Q: What does PBEsol give for MnCoPt6Ni in Fmm2?
A: The formation enthalpy is -0.2 eV atom⁻¹.

Task: estimate the PBEsol result for zinc-blende BeO.
Answer: computed bandgap 6.7 eV
In experiments on BeO (wurtzite, P63mc), the band gap is 10.6 eV.

Q: What does PBEsol give for CsCN5O2 in Cc?
A: The formation enthalpy is -0.3 eV atom⁻¹.

Task: estimate the PET-MAD-S 1.6+D3(BJ) (machine-learned potential) result for InVO4 in Cmcm.
Answer: volume 13 Å3/atom
When it is measured, the volume is 13.53 Å³/atom (diffraction).

Q: What does PET-OMat-S (machine-learned potential) give for TaV3Cu4 in Pmm2?
A: The volume is 13 Å3/atom.

Task: estimate the BEEF-vdW result for Cu3Co5 in Pmm2 (on the lattice of Rh3Co5).
Answer: net magnetic moment μ 1.1 μ_B/atom

Task: estimate the LAK result for Sr2CoCuP2 in P-6m2.
Answer: density of states within about 0.2 eV of the Fermi energy 0.653 states/eV per atom

Q: What does rSCAN give for Ba2BiSb3S8 in Cm (remark: doubtful: it includes the strain energy of another functional's geometry)?
A: The formation enthalpy is -0.9 eV atom⁻¹.

Q: What does PBEsol give for Ti2Ga in Cmcm (+4.5% shear strain between [001] and [100]) (remark: doubtful: the average over energy may be far from the value at the Fermi level itself, and can even change the other way)?
A: The density of states within about 0.2 eV of the Fermi energy is 1.002 states/eV per atom.

Task: estimate the mBEEF result for TaNi7 in I4/mmm (on the lattice of TaPd7).
Answer: density of states within about 0.2 eV of the Fermi energy 0.852 states/eV per atom, spin polarization near the Fermi level -53.59 % and maximum local spin moment 1.003 μ_B

Task: estimate the r2SCAN result for Cd4Pb3S6Se in R3m.
Answer: hole eff. mass (directional harmonic avg.) 1.438 m_e

Q: What does HSEsol give for CrS in P63/mmc (remark: not the ground state)?
A: The volume is 16 Å3/atom.
As measured, it has a volume of 14.81 Å³/atom (diffraction).

Q: What does PBEsol give for CuAl4Sb4Te in Cm?
A: The formation enthalpy is -0.1 eV atom⁻¹.

Q: What does PBEsol give for YSc2Hf3N6 in C2/m (+1% biaxial strain in the (010) plane)?
A: The density of states within about 0.4 eV of the Fermi energy is 0.238 states/eV per atom, the ΔE vs. the undeformed cell is 3.624 meV per atom and the average in-plane normal stress (+ tensile, − compressive) is 5.029 GPa.

Q: What does PBEsol give for Ti4InN2S in P-6m2?
A: The computed bandgap is 0.0 eV.

Task: estimate the HSE06 result for WGeO4 in Pnna.
Answer: computed bandgap 2.0 eV

Task: estimate the HISS result for Fe2IrB3 in R32.
Answer: volume 9 Å3/atom

Q: What does EAM (force field) give for Au8Ag in I4/mmm (-1% uniaxial strain along [110])?
A: The volume is 17 Å3/atom.

Q: What does HSE06@PBE give for an isolated sheet of SnS (on the lattice of SnSe)?
A: The valence band maximum below the vacuum level is 5.2 eV.

Q: What does BEEF-vdW give for BiSbOS2 in P4/nmm?
A: The volume is 22 Å3/atom.

Task: estimate the CHGNet 0.3.0 (machine-learned potential) result for KSmO2 in R-3m (+1.5% uniaxial strain along [11-20]).
Answer: volume 18 Å3/atom

Q: What does r2SCAN give for VWMoMn in P42/mmc?
A: The lattice constant a is 4.279 Å, the c-axis lattice parameter is 6.062 Å, the ρ_calc is 11.54 g/cm3, the mean distance to the closest neighbouring atom is 2.622 Å, the shortest Mn nearest-neighbour distance is 2.622 Å and the d_max from Mn to its first coordination shell is 2.622 Å.

Task: estimate the PBEsol result for NaNdO2 in R-3m (at 6 GPa).
Answer: density of states within about 0.2 eV of the Fermi energy 1.059 states/eV per atom, avg. Fermi velocity v_F 0.716 10⁵ m/s, spin polarization near the Fermi level 100 % and maximum local spin moment 2.832 μ_B

Task: estimate the HSE06 result for Pd6AlSb in P4/mmm.
Answer: density of states within about 0.4 eV of the Fermi energy 0.260 states/eV per atom